| compound | symmetry | functional | volume [Å³/atom] | experiment |
|---|---|---|---|---|
| NiPd3Si4 | #107 | PBEsol | 13 | - |
| Ir3Ru | #69 | r2SCAN | 14 | - |
| Ta4Ir5 | #139 | r2SCAN | 16 | - |
| Rh3Al | #59 | PET-MAD-S 1.6 (machine-learned potential) | 14 | - |
| Ba2NiPd3P8 | #115 | HISS+SOC | 19 | - |
| MgIn3Ga2O8 | #44 | PBEsol | 12 | - |
| La4Ni3PtSn2 | #8 | r2SCAN | 24 | - |
| ordered Cd0.6Zn0.4Te | #119 | PET-MAD-S 1.6 (machine-learned potential) | 32 | - |
| Sn4Hg2Se3Te3 | Pm | HSE06 | 31 | - |
| guanajuatite (bismuth triselenide) | - | PET-OMAD-S (machine-learned potential) | 27 | volume 28.11 Å³/atom (diffraction) |
| Cd2Hg3S2Se3 | #8 | PBEsol | 27 | - |
| Sc3Se | #63 | HISS+SOC | 21 | - |
| CuAg3Pb2Te6 | #1 | PBEsol | 32 | - |
| NdAlH6 | R-3m | r2SCAN | 9 | - |
| La2Zn6Ge3 | P-62m | MACE-MPA-0 (machine-learned potential) | 20 | volume 19.41 Å³/atom (diffraction) |
| PbGeSi14C4 | #1 | GFN1-xTB (tight binding) | 18 | - |